When H2O4U [Cmce, #64] is calculated with HSE06, the calculated widest band gap in the vicinity of the Fermi level is 3.932 eV and the calculated energy of the lowest unoccupied state relative to the highest occupied state is 3.932 eV.
When a substitutional P impurity at the Te site (site 3 of 4) in Cd6SSeTe4 [P3m1, #156] (sublattice concentration 1/12) is calculated with r²SCAN (remark: doubtful), the calculated widest band gap in the vicinity of the Fermi level is 0.529 eV.
When a substitutional Te impurity at the Br site in BrIO2Y2 [P4mm, #99] (sublattice concentration 1/4) is calculated with r²SCAN+D3(BJ), the calculated widest band gap in the vicinity of the Fermi level is 2.877 eV and the calculated energy of the lowest unoccupied state relative to the highest occupied state is 0.308 eV.
We ran MS0 on LaAlB2O6 [R-3] and found that its calculated widest band gap in the vicinity of the Fermi level is 5.369 eV and its calculated energy of the lowest unoccupied state relative to the highest occupied state is 5.369 eV.
When a neutral missing K atom (12-fold site) in K3NiO2 [P42/mnm, #136] (supercell of 24 atoms) is calculated with HSE06 (remark: doubtful), the calculated widest band gap in the vicinity of the Fermi level is 1.289 eV.
We ran HSE12 on potassium dichloroiodate (KICl2) [C2/c, #15] and found that its calculated widest band gap in the vicinity of the Fermi level is 3.878 eV and its calculated energy of the lowest unoccupied state relative to the highest occupied state is 3.878 eV.
When a neutral missing Te atom (site 1 of 3) in Cd5Se3Te3Zn [P3m1, #156] (supercell of 36 atoms) is calculated with HSE06, the calculated widest band gap in the vicinity of the Fermi level is 1.128 eV and the calculated energy of the lowest unoccupied state relative to the highest occupied state is 1.128 eV.
We ran HSE06 on a substitutional Na impurity at the Ca site in scheelite-type calcium molybdate (sublattice concentration 1/8) and found that its calculated widest band gap in the vicinity of the Fermi level is 4.529 eV, its calculated energy of the lowest unoccupied state relative to the highest occupied state is 0.000 eV, its total magnetic moment per cell is 1 μ_B and its largest local magnetic moment (spin contribution) is 0.097 μ_B. Measurements on undoped CaMoO4 (I41/a) find a band gap of 4.76 eV (single crystal, optical absorption edge).